Simulation summary

- Ba<sub>2</sub>BiRhO<sub>5</sub> (space group Cmcm, no. 63): HSEsol volume 15.2 Å³/atom
- SrBeBiH (space group P3m1, no. 156): DFT-r2SCAN volume 20.2 Å³/atom
- Mg<sub>4</sub>Ti<sub>6</sub>O<sub>4</sub>N<sub>5</sub> (space group Cmmm, no. 65): DFT-r2SCAN volume 9.9 Å³/atom
- ZrTiC (space group F-43m, no. 216): DFT-r2SCAN volume 15.5 Å³/atom
- Sr<sub>3</sub>Ti<sub>2</sub>O<sub>7</sub> (space group Pmm2, no. 25): r2SCAN+U volume 14.1 Å³/atom [lab value: Sr3Ti2O7 (I4/mmm): volume 12.92 Å³/atom (diffraction)]
- TiSn<sub>2</sub>O<sub>4</sub> (space group P4<sub>2</sub>/mbc, no. 135): DFT-r2SCAN volume 15.4 Å³/atom
- PbLa7GaAl7O24 (space group R3): r2SCANh volume 11.0 Å³/atom
- Ru2Be (space group P-3m1): DFT-r2SCAN volume 12.2 Å³/atom
- NaTlF<sub>4</sub> (space group P6<sub>3</sub>mc, no. 186): r2SCAN+rVV10 volume 13.3 Å³/atom
- Y<sub>4</sub>Ir<sub>3</sub> (space group I4/mmm, no. 139): DFT-r2SCAN volume 22.5 Å³/atom
- Mg5N2Te2 (space group Pbam): r2SCAN+rVV10 volume 17.9 Å³/atom
- FeSc<sub>2</sub>AlO<sub>6</sub> (space group R3, no. 146): DFT-HSE06 volume 10.4 Å³/atom
- anti-K2NiF4-type Sr<sub>4</sub>P<sub>2</sub>O: DFT-r2SCAN volume 26.4 Å³/atom
- Ti4Cd3ZnB7 (space group P-3m1, No. 164): DFT-r2SCAN volume 11.9 Å³/atom
- Li<sub>2</sub>CdTe<sub>2</sub> (space group R3m, no. 160): r2SCAN+rVV10 volume 27.7 Å³/atom
- MgWMoN<sub>4</sub>H<sub>2</sub> (space group P3m1, no. 156): r2SCAN+rVV10 volume 8.7 Å³/atom